Simulation summary

| Formula | Space group | Case | Method | Remark | Result | measured |
|---|---|---|---|---|---|---|
| Fe₇Mn₃ | No. 156 | under +2.25% shear between [0001] and [11-20] | r²SCAN | - | mean nearest-neighbour (NN) spacing 2.368 Å; minimum first-shell distance around Mn 2.374 Å; maximum distance from Mn to its first-shell neighbors 2.496 Å | - |
| delafossite CuNbN₂ | - | - | TM | - | calculated bandgap energy 0.3 eV | optical gap = 1.3 eV (optical absorption onset) |
| MgSc₂Fe | No. 123 | -1% biaxial strain parallel to (001) | TM | - | mean density of states in a window of roughly ±0.2 eV centred on EF 0.380 states/eV per atom; strain-induced change in total energy 1.757 meV atom⁻¹; average in-plane stress (σxx + σyy)/2 (tensile > 0) -1.425 GPa | - |
| Sr₂RuSe₄ | No. 139 | - | SCAN | - | mean density of states in a window of roughly ±0.2 eV centred on EF 0.763 states/eV per atom | - |
| Zr₂FeAu | No. 26 | - | r²SCAN | - | formation energy -0.2 eV per atom | - |
| Hf₃SiO | No. 63 | - | GGA-PBEsol | - | formation energy -1.5 eV per atom | - |
| GeSiC | No. 164 | -3.6% equibiaxial strain in (0001), other strain components zero | r²SCAN+rVV10 | - | mean nearest-neighbour (NN) spacing 1.877 Å; minimum first-shell distance around C 1.816 Å; maximum distance from C to its first-shell neighbors 1.998 Å | - |
| ordered Rb₀.₅K₀.₅AgCl₃ | No. 2 | 8 GPa | r²SCAN | - | index of refraction at 589 nm 1.131; optical constant k at λ = 589 nm 0.719; index of refraction at 193 nm 2.155; optical constant k at λ = 193 nm 0.245 | - |
| C5H5FIN | P21/m | - | r²SCAN+D3(BJ) | - | average volume per atom 14 Å³ per atom | - |
| FeCoPd₅ | No. 160 | - | r²SCAN | - | D_calc 10.84 g cm⁻³; mean nearest-neighbour (NN) spacing 2.621 Å; unit-cell edge length a 2.732 Å; unit-cell parameter c 46.02 Å; average nearest-neighbor distance at the 12-coordinate Pd site 2.735 Å | - |
| C6H2B2Cl2Se4 | P-1 | - | r²SCAN+D4 | doubtful | directionally averaged hole effective mass (harmonic mean) 3.178 m0 | - |
| Cu₂ZnSnSe₂Te₂ | No. 5 | - | HSE | - | calculated bandgap energy 0.6 eV | - |
| inverse Heusler Mn₂CoGe | No. 216 | [110] axis strained uniaxially by +2.4% | GGA-PBEsol | doubtful | average volume per atom 11 Å³ per atom | - |
| SnSeTe | C2/m | +1% biaxial strain in the (100) plane | DFT-LDA | - | average volume per atom 27 Å³ per atom | - |
| Mn₂Pd₃Ni | No. 12 | [010] axis strained uniaxially by -2.4% | AM05 | - | mean density of states in a window of roughly ±0.2 eV centred on EF 0.692 states/eV per atom; degree of spin polarisation around EF -29.92 %; maximum spin magnetic moment on a single atom 3.920 μ_B | - |
| C4H15B11Br6Si | P-1 | - | mTASK | - | calculated direct gap Eg,dir 5.051 eV | - |